First-principles data

[r²SCAN+rVV10] MnS (manganese monosulfide) (space group R3̄m), lattice parameters set to MnSe values: magnetic moment = 0.00 μB/atom
[HSE06] Fe₃Ni₂ (space group P4/mmm), uniaxially strained by +1.6% along [100] (remark: doubtful: the cells may be in different spin or electronic states, so their differences needn't come from the stated change): magnetic moment = 2.12 μB/atom [experiment: unstrained Fe0.6Ni0.4 (alloy, Fm-3m): saturation moment per atom = 1.8 μB (experimental value quoted from Swartzendruber et al.)]
[PBEsol] CeZnCd (space group P-62m) (remark: doubtful): magnetic moment = 0.17 μB/atom
[LDA] FePd₃ (space group Pmmn), parallel spins: magnetic moment = 1.05 μB/atom [experiment: FePd3 (phase not stated): saturation moment per atom = 1.09 μB (atomically ordered, extrapolated to 0 K and infinite field, magnetic induction)]